Benchmark for PbI2 (P-3m1)

### Band gap
| source | value | notes |
|---|---|---|
| DFT-PBE | 2.43 eV | calculated |
| an optimally tuned hybrid with spin-orbit coupling | 2.37 eV | calculated |
| DFT (LDA) | 1.91 eV | calculated |
| HSE06+D3 | 2.80 eV | calculated |
| DD-RSH-CAM | 3.17 eV | calculated |
| measured | 2.32 eV | 298 K, direct |
| measured | 2.4 eV | approximate |
| measured | 2.3 eV | - |

### Volume
| source | value | notes |
|---|---|---|
| DFT (LDA) | 39.13 Å³/atom | calculated |
| HSE06+D3 | 40.18 Å³/atom | calculated |
| DFT-PBE | 49.45 Å³/atom | calculated |
| measured | 41.79 Å³/atom | diffraction |

### Static dielectric constant
| source | value | notes |
|---|---|---|
| DFT (LDA) | 16.9 | calculated |
| measured | 21 | 298 K |
| measured | 20.8 | - |

### Formation energy
| source | value | notes |
|---|---|---|
| HSE06+D3 | -0.673 eV/atom | calculated |
| DFT-PBE | -0.674 eV/atom | calculated |
| DFT (LDA) | -0.586 eV/atom | calculated |
| measured | -175.5 kJ/mol, or -0.6063 eV/atom | formation enthalpy, standard enthalpy quoted from a thermochemical table |
| measured | -175.3 kJ/mol, or -0.6056 eV/atom | formation enthalpy, hexagonal, 298 K |